Calculated properties

Formula; Space group; Case; Functional; Remark; Result; measured
GaTe; R-3m; -1.5% uniaxial strain along [11-20]; rev-vdW-DF2; doubtful: the gap is so narrow that the bands may be crossed or inverted; theoretical minimum direct band gap 0.507 eV; GaTe (P63/mmc): smallest direct gap 1.45 eV (film, optical transmission)
CrGa2S4; P-3m1; +0.75% biaxial strain in the (0001) plane; r2SCAN+rVV10; -; "electronic DOS in a window of about ±0.2 eV centered on the Fermi energy 0.525 states/eV per atom; spin polarisation near the Fermi level 76.34 %; largest atomic spin magnetic moment 3.509 μB; strain-induced change in total energy 0.881 meV atom⁻¹; mean in-plane stress σ∥ (positive = tensile) 0.947 GPa"; -
Cd₃ZnTe₄; Amm2; -1.5% [100] uniaxial strain; HSE06; -; mean atomic volume 33 Å^3/atom; -
SiSeH₂; Cm; -; optB88-vdW; -; lowest zone-center optical phonon frequency (negative if imaginary) 86.26 cm⁻¹; -